First-principles data

Q: What does LDA give for rock-salt ZrN in Fm-3m?
A: The mean atomic volume is 11.5 Å³ per atom.
When ZrN (Fm-3m) is measured, the volume is 11.99 Å³/atom (diffraction).

Q: What does PBEsol give for NiPd5Ge2Si in Pm, #6?
A: The N(E) within ~0.2 eV of EF is 0.246 states/eV per atom.

Q: What does PBE give for a sheet of Y2C2IBr (+3% uniaxial strain in its plane, at right angles to a shortest lattice vector) (remark: doubtful: the k-mesh, or the interpolation on it, may be too coarse)?
A: The N(E) within ~0.2 eV of EF is 0.333 states/eV per atom.

Q: What does EAM (force field) give for tetrataenite (NiFe) (+3% uniaxial strain along [001]) (remark: without LO-TO splitting)?
A: The highest optical phonon frequency at Γ is 284 cm-1.

Q: What does PBEsol give for In2AsSb in P3m1 (remark: without LO-TO splitting)?
A: The highest optical phonon frequency at Γ is 202 cm-1.

Q: What does PBE give for Cs2Sn2Cl3Br3 in P-4m2, #115 (remark: without LO-TO splitting)?
A: The highest optical phonon frequency at Γ is 182 cm-1.

Task: estimate the PBE+D4 result for Hg2Cd in I4/mmm, #139.
Answer: mean atomic volume 23.3 Å³ per atom

Task: estimate the LDA result for ZnO in F-43m.
Answer: hole effective mass (harmonic mean over directions) 0.355 m₀
When ZnO (wurtzite, P63mc) is measured, the hole mass is 0.59 m_e (single value).